Compound  Space group  System  Method  Remark  Result  measured
IrMoB  Pnma  hydrogen interstitial defect (H(i))  r2SCAN meta-GGA  -  H binding energy (one added atom) -0.80 eV; volume occupied by a single inserted H atom 12.0 Å^3; change in total cell magnetisation on addition of one hydrogen atom 0.00 Bohr magnetons  -
In2Te5  I4/m  -  HSE06 hybrid DFT  -  calculated band gap 1.50 eV  -
In7PdY8O24  P-1  (101) slab  r2SCAN meta-GGA  -  γ_surf 1.24 J/m²  -
Co3Ni2Ge3B  P63/mcm  no spin  r2SCAN meta-GGA  -  volume per atom 11.0 Å^3/atom  -
KSc(C2O4)2·4H2O  I41/a  -  r2SCAN meta-GGA  -  formation enthalpy -1.47 eV/atom  -
RuSrO3  P321  -  r2SCAN meta-GGA  -  max. atomic moment 0.69 Bohr magnetons; spontaneous magnetization 0.00 T; energy advantage of parallel spin alignment over the best alternative arrangement -22 meV per magnetic atom  RuSrO3 (Pnma): ordered moment 1.4 μB (for Ru, neutron powder diffraction); RuSrO3 (orthorhombic perovskite, Pnma): saturation magnetisation 0.201 T (low-temperature value)
BaSb2Te4  R-3m  -  r2SCAN+rVV10  -  calculated band gap 0.51 eV  -
Na3LiMg2Zn2F12  I41/acd  -  r2SCAN meta-GGA  -  magnetic moment per atom 0.00 μB per atom  -
TiZnCuKSe3S  Ama2  -  r2SCAN meta-GGA  -  ρ 3.90 g/cc; formation energy with respect to competing phases 33 meV atom⁻¹; crystal binding energy relative to isolated atoms 3.77 eV/atom  -
LuCuS2  P63mc  -  r2SCAN meta-GGA  -  ρ 6.46 g/cc; crystal binding energy relative to isolated atoms 5.07 eV/atom  -
Sc2SiAs  Cmcm  (101) slab  r2SCAN+rVV10  -  γ_surf 1.13 J/m²  -
CoSc6Sb2  P-62m  -  r2SCAN meta-GGA  -  volume per atom 21.9 Å^3/atom  -
BaBeO2  R-3c  -  r2SCAN meta-GGA  -  B0 78 GPa  -
Al2Ti  C2/m  (11-1) slab  DFT (PBEsol)  -  γ_surf 1.62 J/m²  -
(NH4)2InCl5·H2O  Pnma  -  r2SCAN+rVV10  -  magnetic moment per atom 0.00 μB per atom  -
alpha-PbO2-type GeO2  Pbcn  -  r2SCAN for the defects, against the other code's G0W0 band edges  -  p-type pinning level above the G0W0 valence band edge 1.39 eV; E_CBM(G0W0) − EF at the n-type doping limit -1.12 eV  -
Cu2BaSi2  I4/mmm  (110) slab  r2SCAN meta-GGA  -  γ_surf 0.78 J/m²  -
PtHo  Cmcm  (111) slab  r2SCAN meta-GGA  -  WF 3.48 eV  -
KAgV2O6  C2/c  -  r2SCAN meta-GGA  -  ρ 3.81 g/cc; formation energy with respect to competing phases -9 meV atom⁻¹; crystal binding energy relative to isolated atoms 5.21 eV/atom  -
NbY3O7  I213  -  r2SCAN meta-GGA  -  magnetic moment per atom 0.00 μB per atom  -
InLa2Ge2  P4/mbm  -  r2SCAN+rVV10  -  volume per atom 26.1 Å^3/atom  -
LiCa2Rh2  Immm  -  r2SCAN meta-GGA  -  volume per atom 20.6 Å^3/atom  -
Sc3Ni  Cmcm  -  r2SCAN meta-GGA  -  ρ 3.89 g/cc; formation energy with respect to competing phases 15 meV atom⁻¹; crystal binding energy relative to isolated atoms 4.43 eV/atom; Fermi-level density of states 0.93 per eV per atom  -
AlAgI4  Pnma  -  r2SCAN+rVV10  -  magnetic moment per atom 0.00 μB per atom  -
SnAlWTi5O  Pmn21  (103) slab  DFT (PBEsol)  -  γ_surf 2.26 J/m²  -
Tc6C2N  P-62m  -  r2SCAN meta-GGA  -  volume per atom 11.2 Å^3/atom  -
Al3NbZrSc  R3m  (02-21) slab  r2SCAN meta-GGA  -  γ_surf 1.78 J/m²  -
Hf2TlB3  P-3m1  -  r2SCAN meta-GGA  -  volume per atom 13.4 Å^3/atom  -
Mg2SnGeAs4  I-42m  (102) surface  RPBE  relaxed again to a volume 11% larger than its try's  ΔE_H (RPBE) 0.05 eV  -
CrTbSi  P-62m  -  r2SCAN meta-GGA  4f moments left out  max. atomic moment 3.56 Bohr magnetons; spontaneous magnetization 0.00 T; magnitude of the spin polarization at the Fermi level 0.00 %; energy advantage of parallel spin alignment over the best alternative arrangement -272 meV per magnetic atom  -
Al2PBr3  I-42d  -  r2SCAN meta-GGA  -  elastic shear modulus 14 GPa; E 33 GPa  -
Sr3NTe  Pm-3m  (110) slab  DFT (PBEsol)  -  γ_surf 0.35 J/m²  -